Calculated properties

* CoNi2Cu2 in P-3m1: EAM (force field) (remark: without LO-TO splitting) highest Γ-point phonon frequency 297 1/cm
* Ta3WCo8 in R3m, ferromagnetically ordered: DFT (PBEsol) net magnetic moment μ 0.16 μ_B/atom
* MnRh2Ga4 in P4/mmm: DFT (PBEsol) formation enthalpy -0.47 eV per atom
* pyrite-type SiN2, -1.2% [001] uniaxial strain: mBEEF electron band mass 0.64 m_e
* Pb2Zn2SnSe5 in R3m: PET-MAD-S 1.6 (machine-learned potential) (remark: doubtful: it relaxed to a cell whose proportions differ from the given one's by over 8%) minimum optical phonon frequency ω_min at the Γ point (imaginary modes negative) -25.54 1/cm
* Ni4Cu5Ru3 in P3m1: HSE06 hybrid DFT density of electronic states g(E) within roughly 0.4 eV on either side of the Fermi level 0.386 states/eV per atom, spin polarization around the Fermi energy -44.99 %, maximum atom-resolved spin moment 1.664 μB
* Cu2Se3 in Cmcm, +1.6% biaxial strain in the (010) plane: r2SCAN+rVV10 distance from Cu to its farthest first-shell neighbor 2.683 angstrom, out-of-plane strain normal to (010) -1.920 %
* Sr6IrO in P-31m, constrained to the Ba6IrO lattice: r2SCAN meta-GGA second-order elastic constant C11 10.28 GPa, second-order elastic constant C12 2.23 GPa, second-order elastic constant C13 0.64 GPa, second-order elastic constant C33 44.61 GPa, second-order elastic constant C44 1.56 GPa
* FePt2 in I41/amd, (110)-layered antiferromagnetic order: r2SCAN meta-GGA density of electronic states g(E) within roughly 0.4 eV on either side of the Fermi level 0.815 states/eV per atom, maximum atom-resolved spin moment 3.521 μB, total energy with respect to the ferromagnetically initialised solution 181.5 meV per Fe atom
* C4H6N4O3S2 in P-1, under an applied pressure of 1 GPa: r2SCAN+D3(BJ)-ATM V/N 10.0 A^3/atom; vs measured: C4H6N4O3S2 (P-1) at ambient pressure: volume = 10.81 Å³/atom (100 K, diffraction)
* Ni2Cu3 in Immm: r2SCAN meta-GGA V/N 11.0 A^3/atom
* Al6Te2S in C2/m: PET-OMat-S (machine-learned potential) V/N 21.7 A^3/atom
* Pd5ZnBi in P4/mmm, +1% (001) biaxial strain: AM05 theoretical energy band gap 0.00 eV
* Ba4Ir2AuZn in P-6m2: r2SCAN meta-GGA V/N 38.1 A^3/atom
* Mg2AlSbN4 in Pmn21: HSE06 hybrid DFT distance from Mg to its farthest first-shell neighbor 2.108 angstrom
* TiWSe4 in P2/m: HSE06 hybrid DFT density of electronic states g(E) within roughly 0.2 eV on either side of the Fermi level 0.390 states/eV per atom